{"formula": "ZnNi4O5", "sg": "Immm", "xc": "r²SCAN+U", "V/N [Å³/atom]": 9}
{"formula": "Ag2CrS2F", "sg": "P-3m1", "xc": "DFT-r2SCAN", "V/N [Å³/atom]": 16}
{"formula": "GeAsS", "sg": "Pnna", "xc": "r²SCAN+rVV10", "V/N [Å³/atom]": 24}
{"formula": "ZrGeO4", "sg": "I41/amd", "xc": "DFT-r2SCAN", "V/N [Å³/atom]": 12, "experiment": "ZrGeO4 (I41/a): volume 10.41 Å³/atom (diffraction)"}
{"formula": "ordered Mg0.8Cd0.2Se", "sg": "P3m1", "xc": "r²SCAN+rVV10", "V/N [Å³/atom]": 27}
{"formula": "SmBS3", "sg": "Pna21", "xc": "DFT-r2SCAN", "V/N [Å³/atom]": 20, "experiment": "volume 19.53 Å³/atom (298 K, diffraction)"}
{"formula": "stranskiite (CuZn2(AsO4)2)", "xc": "DFT-r2SCAN", "V/N [Å³/atom]": 12, "experiment": "volume 12.04 Å³/atom (diffraction)"}
{"formula": "BaSrZnWO6", "sg": "F-43m", "xc": "DFT-r2SCAN", "V/N [Å³/atom]": 13}
{"formula": "Na2CeS3", "sg": "C2/m", "xc": "DFT-r2SCAN", "V/N [Å³/atom]": 23}
{"formula": "Ba2MgAsP", "sg": "Cmc21", "xc": "r²SCAN+rVV10", "V/N [Å³/atom]": 31}
{"formula": "KCr3O8", "sg": "C2/m", "xc": "r²SCAN+U", "V/N [Å³/atom]": 15, "experiment": "volume 14.85 Å³/atom (diffraction)"}
{"formula": "Cu2Cr3GeS8", "sg": "R-3m", "xc": "DFT-r2SCAN", "V/N [Å³/atom]": 17}